Computed values

When InTe (P63/mmc) (-0.75% uniaxial strain along [11-20]) is calculated with PBE+D3(BJ), the unit cell dimension a is 4.313 Å, the lattice parameter c is 17.61 Å, the volumetric mass density is 5.703 g/cc, the mean NN distance is 2.822 Å, the minimum first-shell distance around Te is 2.855 Å and the longest center-to-vertex distance in the Te coordination polyhedron is 2.859 Å. As measured, unstrained InTe (I4/mcm) has a density of 6.29 g/cm³ (298 K). When InGaAlP3 (P3m1) (-2% biaxial strain in the (0001) plane) is calculated with PET-OMAD-S+D3(BJ) (machine-learned potential), the strain energy per atom is 8.792 meV per atom and the average in-plane normal stress (+ tensile, − compressive) is -3.398 GPa. When Zn4S3O (P3m1) (+2% biaxial strain in the (0001) plane, other dimensions held) is calculated with MACE-MPA-0 (machine-learned potential), the strain energy per atom is 7.329 meV per atom and the average in-plane normal stress (+ tensile, − compressive) is 3.046 GPa. We ran PET-MAD-S 1.6 (machine-learned potential) on tetragonal PbGeSi14 (P-42m) (+2% equibiaxial strain in (100), other strain components zero) and found that its strain energy per atom is 9.511 meV per atom and its average in-plane normal stress (+ tensile, − compressive) is 3.411 GPa. We ran DFT-PBE on CoNi2Si6 (P-3m1) (+2.25% shear strain between [1-100] and [0001]) and found that its mean density of states in a window of roughly ±0.2 eV centred on EF is 0.205 states/eV per atom, its strain energy per atom is 1.360 meV per atom and its shear stress σs is 1.488 GPa. When InLi7O4 (C2/m) is calculated with DFT-PBE, the calculated minimum vertical band gap is 1.288 eV. We ran MACE-MPA-0 (machine-learned potential) on hexagonal TiC (P63/mmc) and found that its cell volume per atom is 12.1 Å3/atom. As measured, TiC (Fm-3m) has a volume of 10.13 Å³/atom (diffraction). When rhombohedral Hf2Zr2C3N (R3m) (+1.5% uniaxial deformation along [0001]) is calculated with MACE-MPA-0 (machine-learned potential), the strain energy per atom is 3.864 meV per atom and the σ_uniaxial (tensile > 0) is 6.492 GPa. When tetragonal NiFe (P4mm) ((001) plane strained biaxially by -1.5%) is calculated with DFT-r2SCAN, the mean density of states in a window of roughly ±0.2 eV centred on EF is 0.710 states/eV per atom, the spin polarization near the Fermi level is -61.00 % and the maximum local spin moment is 3.070 μ_B. Experiment gives unstrained NiFe (alloy, Fm-3m) an ordered moment of 2.6 μB (for Fe, neutron diffuse scattering). When trigonal ordered WS0.5Se1.5 (P3m1) is calculated with rev-vdW-DF2, the cell volume per atom is 19.9 Å3/atom. We ran DFT-PBE on α-GeTe (R3m) and found that its cell volume per atom is 28.1 Å3/atom. Experimentally, GeTe (Fm-3m) has a volume of 27.27 Å³/atom (diffraction). When hexagonal ordered Ge1.5Si1.5N4 (P-6) ((0001) plane strained biaxially by +1%) is calculated with DFT-PBE, the calculated band gap is 2.73 eV. When monoclinic ordered SnS1.25Te0.75 (Cm) is calculated with PET-OMat-S (machine-learned potential), the lowest q = 0 optical phonon frequency ν_opt (minus sign if imaginary) is 51.06 1/cm. When trigonal Co2PCl (P3m1) is calculated with DFT-PBE, the net spin moment is 0.49 μB/atom. When cubic FeRu (Pm-3m) is calculated with DFT-PBEsol (remark: not the ground state), the elastic stiffness coefficient c44 is 175.2 GPa, the maximum local spin moment is 2.360 μ_B, the transverse elastic wave velocity in the polycrystal is 3.186 km/s and the Debye temperature from elastic constants is 459.0 K. When GaSn11 (Cm) (-2.4% biaxial strain in the (001) plane, other dimensions held) is calculated with DFT-PBEsol, the mean NN distance is 2.909 Å, the minimum first-shell distance around Ga is 2.762 Å and the longest center-to-vertex distance in the Ga coordination polyhedron is 3.323 Å.